SiSSe, sheet
functional: GLLB-SC
computed bandgap energy: 1.49 eV

KCuAgI₃ (No. 25)
functional: GGA-PBE
cell volume per atom: 35.1 Å³ per atom

KMnH3 (Pm-3m), spins alternating (001) planes
functional: GGA-PBE
maximum site-projected spin moment: 4.042 Bohr magnetons

ordered InAl₀.₅Ga₀.₅O₃ (No. 146), ε_biax = -1% in the (0001) plane
functional: PBE0@PBE
computed bandgap energy: 4.31 eV

Ag₂InN₂I (No. 119), ε_biax = +1% in the (001) plane
functional: vdW-DF-C09
cell volume per atom: 17.8 Å³ per atom

ZrTiO4 (I-4m2), +1.2% uniaxial strain along [110]
functional: PET-OMAD-S (machine-learned potential)
ΔE vs. the undeformed cell: 0.747 meV/atom
uniaxial stress σ (positive in tension): 1.562 GPa

ordered In₀.₂Al₀.₈P (No. 160)
functional: PET-OMAD-S (machine-learned potential)
remark: without LO-TO splitting
highest optical phonon frequency at Γ: 462 cm^-1

CoIrGeSi (No. 25)
functional: PET-OMat-S (machine-learned potential)
remark: without LO-TO splitting
highest optical phonon frequency at Γ: 327 cm^-1

TiNbAlC (No. 164), +1.2% uniaxial strain parallel to [11̄00]
functional: PET-OMat-S (machine-learned potential)
ΔE vs. the undeformed cell: 1.632 meV/atom
uniaxial stress σ (positive in tension): 2.998 GPa

HfTiN (No. 65), +3.6% uniaxial deformation along [001], cell otherwise fixed
functional: GGA-PBE
density of states within about 0.2 eV of the Fermi energy: 0.500 states/eV per atom
ΔE vs. the undeformed cell: 21.53 meV/atom
uniaxial stress σ (positive in tension): 12.69 GPa

chalcopyrite CuInSe₂ (No. 122)
functional: PBE+D3(BJ)
cell volume per atom: 24.8 Å³ per atom
experimental value: volume 24.24 Å³/atom (diffraction)

WC-type NbN (No. 187)
functional: LDA
cell volume per atom: 10.5 Å³ per atom
experimental value: volume 10.44 Å³/atom (diffraction)

ordered In₀.₅Ga₀.₅AlO₃ (No. 6)
functional: GGA-PBEsol
cell volume per atom: 13.5 Å³ per atom

MgPb₂TeO₆ (No. 225), ε_biax = +1.5% in the (001) plane
functional: PET-OMAD-S (machine-learned potential)
lowest q = 0 optical phonon frequency ν_opt (minus sign if imaginary): -147.8 cm^-1

ordered NbAs₀.₅P₀.₅ (No. 187)
functional: MACE-MPA-0 (machine-learned potential)
bulk modulus K: 184 GPa

rock-salt PbTe (Fm-3m)
functional: r²SCAN
remark: doubtful
Poisson's ratio (Voigt–Reuss–Hill average): 0.241
experimental value: Poisson's ratio 0.27 (cubic, polycrystal, 293 K)

Hf₃VCN₃ (No. 38)
functional: GGA-PBEsol
computed bandgap energy: 0.00 eV

RuCoSi₄ (No. 166)
functional: GGA-PBEsol
unit-cell parameter a: 3.739 Å
c-axis lattice parameter: 20.24 Å
ρ_calc: 5.537 g cm⁻³
avg. NN distance r_NN: 2.303 Å

antifluorite Mg2Sn (Fm-3m), at 2 GPa
functional: GGA-PBE
density of states within about 0.2 eV of the Fermi energy: 0.070 states/eV per atom

ordered Zr₀.₇₅Ti₀.₂₅O₂ (No. 25)
functional: r2SCAN0
computed bandgap energy: 5.30 eV

Mn₃Cr₃O₈ (No. 166)
functional: r²SCAN
remark: not the ground state
computed bandgap energy: 0.00 eV

ordered Al₀.₅Ga₀.₅As (No. 115), ε_biax = +1.6% in the (001) plane
functional: PET-OMat-S (machine-learned potential)
ΔE vs. the undeformed cell: 3.850 meV/atom
half-trace of the in-plane stress tensor (compression negative): 1.600 GPa

ScTiC2 (R-3m)
functional: GGA-PBEsol
enthalpy of formation: -0.57 eV/atom

Ga₂AlPAs₂ (No. 156)
functional: PET-OMat-S (machine-learned potential)
single-crystal elastic constant C44: 36.50 GPa